Calculated properties

Calculations on zincite (zinc oxide) with PBEsol0 yield a calculated largest E_g near the Fermi energy of 3.096 eV and a calculated E_gap (HOMO-LUMO) of 3.096 eV. In the lab, it shows a band gap of 3.24 eV (powder, diffuse reflectance).
Calculations on Ge(Si)× (site 2 of 5) in Sn4Ge3Si5 (Cm) (36 atoms/cell) with PBE0 yield a calculated largest E_g near the Fermi energy of 1.318 eV.
With PBE0, we obtain for Na3Li3CdBr8 (C2/m) a calculated largest E_g near the Fermi energy of 5.348 eV and a calculated E_gap (HOMO-LUMO) of 5.348 eV.
Calculations on InGaAlAs3 (Pm) with DFT-r2SCAN yield a calculated largest E_g near the Fermi energy of 0.995 eV and a calculated E_gap (HOMO-LUMO) of 0.995 eV.
Calculations on V(Al)× (site 1 of 3) in Na7Al3O8 (P-1) (36 atoms/cell) with DFT-r2SCAN yield a calculated largest E_g near the Fermi energy of 1.947 eV and a calculated E_gap (HOMO-LUMO) of 0.324 eV.
With RPBE, we obtain for As(S) (next to 2 Ga and 1 Ge) in Ga4GeS8 (C2/m) (1-in-24 replacement) (remark: doubtful) a calculated largest E_g near the Fermi energy of 0.323 eV.
With r²SCAN+D3(BJ), we obtain for GaAl5N6 (P31m) a calculated largest E_g near the Fermi energy of 4.432 eV and a calculated E_gap (HOMO-LUMO) of 4.432 eV.
Calculations on V(Hf)× (site 2 of 2) in ordered Hf0.5Ti0.5O2 (Cm) (36 atoms/cell) with B3LYP yield a calculated largest E_g near the Fermi energy of 2.089 eV, a calculated E_gap (HOMO-LUMO) of 1.085 eV, a total magnetic moment per cell of 4 μB and a highest spin magnetic moment among all atomic sites of 0.715 μB. Measurements on Hf0.5Ti0.5O2 (orthorhombic, Pbcn) find an optical gap of 3.42 eV (film, annealed, indirect allowed transition, XPS Hf:Ti 0.38:0.62, optical absorption).